First-principles data

With vdW-DF3-opt2, we obtain for tetragonal LaOI in P4/nmm an atomic volume of 25.9 Å3/atom. In the lab, it shows a volume of 26.12 Å³/atom (diffraction). With PBE, we obtain for monoclinic Ba2P2O7 in C2/m an atomic volume of 17.2 Å3/atom. In the lab, Ba2P2O7 (Pnma) shows a volume of 16.33 Å³/atom (298 K, diffraction).